Simulation summary

Pb4Sn11WTe16 [I4/mmm] was studied in r2SCAN+rVV10 (remark: the magnetic order is undecided), where its maximum magnetic moment on an individual atom equals 2.25 μB, its spontaneous magnetization equals 0.04 T, its absolute value of the spin polarization at E_F equals 78 % and its energy gain of the FM state over the most stable alternative spin configuration equals 3 meV per magnetic atom. Pd2Au [C2/c] was studied in DFT (r2SCAN) (remark: the magnetic order is undecided), where its maximum magnetic moment on an individual atom equals 0.16 μB, its spontaneous magnetization equals 0.08 T, its absolute value of the spin polarization at E_F equals 55 % and its energy gain of the FM state over the most stable alternative spin configuration equals 2 meV per magnetic atom. Within hybrid DFT (HSE06), Ni8PbTl7Na8F48 [P312, no. 149] (remark: the magnetic order is undecided) is found to have a maximum magnetic moment on an individual atom of 1.77 μB, a spontaneous magnetization of 0.01 T and an energy gain of the FM state over the most stable alternative spin configuration of 0.0 meV per magnetic atom. NiLaSrO4 [I4mm, no. 107] was studied in DFT (r2SCAN), where its maximum magnetic moment on an individual atom equals 1.05 μB, its spontaneous magnetization equals 0.00 T, its absolute value of the spin polarization at E_F equals 0.00 % and its energy gain of the FM state over the most stable alternative spin configuration equals -5 meV per magnetic atom. Within r2SCAN+U, MnMgB2O5 [P-1, no. 2] is found to have a maximum magnetic moment on an individual atom of 4.14 μB, a spontaneous magnetization of 0.00 T and an energy gain of the FM state over the most stable alternative spin configuration of -14 meV per magnetic atom. GaY [Cmcm, no. 63] was studied in DFT (r2SCAN), where its maximum magnetic moment on an individual atom equals 0.10 μB, its spontaneous magnetization equals 0.06 T and its absolute value of the spin polarization at E_F equals 42 %. calcite-type FeBO3 [R-3c] was studied in r2SCANh, where its maximum magnetic moment on an individual atom equals 4.05 μB, its spontaneous magnetization equals 0.00 T and its energy gain of the FM state over the most stable alternative spin configuration equals -118 meV per magnetic atom. When it is measured, the ordered moment is 4.7 μB (for Fe, 77 K) and the saturation magnetisation is 0.0115 T (300 K). Y2Fe14Ga3C2 [C2/m] was studied in DFT (r2SCAN), where its maximum magnetic moment on an individual atom equals 2.85 μB, its spontaneous magnetization equals 1.44 T, its absolute value of the spin polarization at E_F equals 3 % and its energy gain of the FM state over the most stable alternative spin configuration equals 47 meV per magnetic atom. CoFeZr4 [I422, no. 97] was studied in DFT (r2SCAN), where its maximum magnetic moment on an individual atom equals 1.49 μB, its spontaneous magnetization equals 0.00 T and its absolute value of the spin polarization at E_F equals 0.00 %. Within DFT (r2SCAN), Cd3Rh2Ti3 [P4/mmm, no. 123] (remark: the magnetic order is undecided) is found to have a maximum magnetic moment on an individual atom of 0.75 μB, a spontaneous magnetization of 0.00 T, an absolute value of the spin polarization at E_F of 0.00 % and an energy gain of the FM state over the most stable alternative spin configuration of -2 meV per magnetic atom. Within DFT (r2SCAN), ReSn6La17O36 [P1, no. 1] (remark: the magnetic order is undecided) is found to have a maximum magnetic moment on an individual atom of 0.78 μB, a spontaneous magnetization of 0.02 T and an energy gain of the FM state over the most stable alternative spin configuration of 0.0 meV per magnetic atom. Within r2SCAN+U, cobalt(II) tellurite (CoTeO3) [Pnma, no. 62] is found to have a maximum magnetic moment on an individual atom of 2.61 μB, a spontaneous magnetization of 0.00 T and an energy gain of the FM state over the most stable alternative spin configuration of -11 meV per magnetic atom. Within DFT (r2SCAN), Bi2Ti2CaO [P4/mmm, no. 123] is found to have a maximum magnetic moment on an individual atom of 0.51 μB, a spontaneous magnetization of 0.00 T, an absolute value of the spin polarization at E_F of 0.00 % and an energy gain of the FM state over the most stable alternative spin configuration of -20 meV per magnetic atom. Within DFT (r2SCAN), Mo4Gd2LiKO16 [C2/c, no. 15] (remark: the magnetic order is undecided) is found to have a maximum magnetic moment on an individual atom of 6.87 μB, a spontaneous magnetization of 0.00 T and an energy gain of the FM state over the most stable alternative spin configuration of 0.0 meV per magnetic atom. Within DFT (r2SCAN), Re2MnBa4O12 [R-3m, no. 166] is found to have a maximum magnetic moment on an individual atom of 4.12 μB, a spontaneous magnetization of 0.00 T and an energy gain of the FM state over the most stable alternative spin configuration of -9 meV per magnetic atom. Within hybrid DFT (HSE06), TiGdO3 [Pnma, no. 62] is found to have a maximum magnetic moment on an individual atom of 6.86 μB, a spontaneous magnetization of 1.19 T and an energy gain of the FM state over the most stable alternative spin configuration of -15 meV per magnetic atom. In the lab, it shows a saturation moment per atom of 1.216 μB (single crystal, 5 K, vibrating-sample magnetometry at 9 T). Within r2SCAN+U, NbNiLiO4 [P4122, no. 91] is found to have a maximum magnetic moment on an individual atom of 1.68 μB, a spontaneous magnetization of 0.00 T and an energy gain of the FM state over the most stable alternative spin configuration of -2 meV per magnetic atom. NiZn9Mg17O27 [R3m, no. 160] was studied in DFT (r2SCAN) (remark: the magnetic order is undecided), where its maximum magnetic moment on an individual atom equals 1.64 μB, its spontaneous magnetization equals 0.05 T and its energy gain of the FM state over the most stable alternative spin configuration equals 0.0 meV per magnetic atom. Ru3Mn [P63/mmc, no. 194] was studied in OFR2, where its maximum magnetic moment on an individual atom equals 2.06 μB, its spontaneous magnetization equals 0.20 T, its absolute value of the spin polarization at E_F equals 25 % and its energy gain of the FM state over the most stable alternative spin configuration equals 8 meV per magnetic atom. marcasite LiO2 [Pnnm] was studied in DFT (r2SCAN), where its maximum magnetic moment on an individual atom equals 0.27 μB, its spontaneous magnetization equals 0.00 T and its energy gain of the FM state over the most stable alternative spin configuration equals -19 meV per magnetic atom. Within DFT (r2SCAN), Hg4Zr5 [P63/mcm, no. 193] is found to have a maximum magnetic moment on an individual atom of 0.56 μB, a spontaneous magnetization of 0.00 T, an absolute value of the spin polarization at E_F of 0.00 % and an energy gain of the FM state over the most stable alternative spin configuration of -48 meV per magnetic atom. Within DFT (r2SCAN), Al15Sn8WO32 [P1] (remark: the magnetic order is undecided) is found to have a maximum magnetic moment on an individual atom of 0.33 μB, a spontaneous magnetization of 0.01 T and an energy gain of the FM state over the most stable alternative spin configuration of 0.0 meV per magnetic atom. MnBa2Te3 [Pnma, no. 62] was studied in r2SCAN+rVV10, where its maximum magnetic moment on an individual atom equals 4.30 μB, its spontaneous magnetization equals 0.00 T and its energy gain of the FM state over the most stable alternative spin configuration equals -33 meV per magnetic atom. V2B2O5 [P-1, no. 2] was studied in r2SCAN+U, where its maximum magnetic moment on an individual atom equals 2.25 μB, its spontaneous magnetization equals 0.00 T and its energy gain of the FM state over the most stable alternative spin configuration equals -67.5 meV per magnetic atom.